First-principles data

Q: What does GGA-PBE give for Nb substituting for Ti in TiWAl6 in P4/mmm (1 in 4)?
A: The a-axis length is 3.822 Å, the c-axis lattice parameter is 8.454 Å, the ⟨d_NN⟩ (dopant site, 12-fold coordination) is 2.812 Å and the change in average atomic volume is 0.205 %.

Task: estimate the r²SCAN result for La2Zn6Ge3 in P-62m, no. 189.
Answer: a-axis length 7.675 Å, c-axis lattice parameter 4.136 Å, density 6.988 g/cc, mean nearest-neighbor separation 2.644 Å and average distance between Ge and its 5 nearest neighbours 2.571 Å
In experiments on La2Zn6Ge3 (P-62m), a = 7.709, c = 4.15 Å (diffraction).

Task: estimate the GGA-PBE result for sulfur-site chlorine in ordered CdS0.5Se0.5 in R-3m, no. 166 (14.3% Cl substitution).
Answer: a-axis length 3.995 Å, c-axis lattice parameter 19.53 Å, ⟨d_NN⟩ (dopant site, 6-fold coordination) 2.949 Å and change in average atomic volume 1.227 %

Task: estimate the GGA-PBEsol result for Ga substituting for Al in Al2Cu in P-3m1 (under +2% of biaxial strain in the (0001) plane ({111} on the underlying cubic axes), 1 in 18).
Answer: a-axis length 2.889 Å, c-axis lattice parameter 6.085 Å, ⟨d_NN⟩ (dopant site, 12-fold coordination) 2.783 Å and change in average atomic volume -0.078 %

Task: estimate the GGA-PBEsol result for NaGaSi2O6 in C2/c.
Answer: a-axis length 9.607 Å, cell parameter along the b axis 8.724 Å, c-axis lattice parameter 5.295 Å, density 3.848 g/cc, mean nearest-neighbor separation 1.731 Å and β (conventional cell) 107.7 degrees
In the lab, it shows a = 9.544, b = 8.685, c = 5.266 Å (clinopyroxene (beta, low-density form), single crystal, 110 K, single-crystal XRD, on the paper's own axes).

Task: estimate the GGA-PBEsol result for Sb substituting for S (next to 1 Mg and 3 Zn) in Mg2Zn2S3Se in P3m1 (under +1.6% of biaxial strain in the (0001) plane (on the ordered crystal's own axes), 8.33% Sb).
Answer: a-axis length 4.007 Å, c-axis lattice parameter 12.94 Å, ⟨d_NN⟩ (dopant site, 4-fold coordination) 2.638 Å and change in average atomic volume 1.896 %

Q: What does GGA-PBE give for Sb substituting for Te in Ge2STe in Pm (12.5% Sb)?
A: The a-axis length is 4.350 Å, the cell parameter along the b axis is 3.987 Å, the c-axis lattice parameter is 5.907 Å, the ⟨d_NN⟩ (dopant site, 6-fold coordination) is 2.923 Å and the change in average atomic volume is -1.899 %.

Q: What does r²SCAN give for aluminum-site magnesium (site 3 of 3) in ordered Ga0.5Al0.5As in P3m1, no. 156 (1 out of 9)?
A: The a-axis length is 4.003 Å, the c-axis lattice parameter is 19.89 Å, the ⟨d_NN⟩ (dopant site, 4-fold coordination) is 2.564 Å and the change in average atomic volume is 0.819 %.

Q: What does GGA-PBEsol give for germanium-site phosphorus in ordered Ge0.125Si0.875 in R3m, no. 160 (1 out of 4)?
A: The a-axis length is 3.855 Å, the c-axis lattice parameter is 37.53 Å, the ⟨d_NN⟩ (dopant site, 4-fold coordination) is 2.344 Å and the change in average atomic volume is -1.149 %.

Task: estimate the GGA-PBE result for nitrogen-site antimony in Ga4PN3 in P-43m, no. 215 (1 out of 12).
Answer: a-axis length 4.895 Å, ⟨d_NN⟩ (dopant site, 4-fold coordination) 2.528 Å and change in average atomic volume 6.131 %

Task: estimate the GGA-PBE result for Hg2PI in R3m.
Answer: a-axis length 4.442 Å and c-axis lattice parameter 24.05 Å

Q: What does LDA give for a sheet of SiSSe?
A: The a-axis length is 3.346 Å and the distance between the outermost atomic planes is 2.740 Å.

Task: estimate the GGA-PBE result for In3Al2As2Sb3 in R3m.
Answer: a-axis length 4.444 Å, c-axis lattice parameter 54.54 Å, density 4.880 g/cc, mean nearest-neighbor separation 2.666 Å and separation of the closest pair of atoms 2.481 Å

Q: What does GGA-PBEsol give for PaO2 in Fm-3m, no. 225?
A: The a-axis length is 5.392 Å, the density is 11.14 g/cc, the mean nearest-neighbor separation is 2.335 Å and the average distance between O and its 4 nearest neighbours is 2.335 Å.
In the lab, it shows a = 5.509 Å (face-centred cubic) and a density of 10.472 g/cm³ (fcc).

Q: What does GGA-PBEsol give for cinnabar CdTe in P3_121, no. 152?
A: The a-axis length is 4.519 Å and the c-axis lattice parameter is 10.28 Å.

Task: estimate the GGA-PBEsol result for KFe2As2 in I4/mmm, no. 139.
Answer: a-axis length 3.689 Å, c-axis lattice parameter 13.89 Å, density 5.280 g/cc, mean nearest-neighbor separation 2.521 Å and separation of the closest pair of atoms 2.319 Å
In experiments on it, a = 3.842, c = 13.861 Å (ThCr2Si2 type, X-ray diffraction).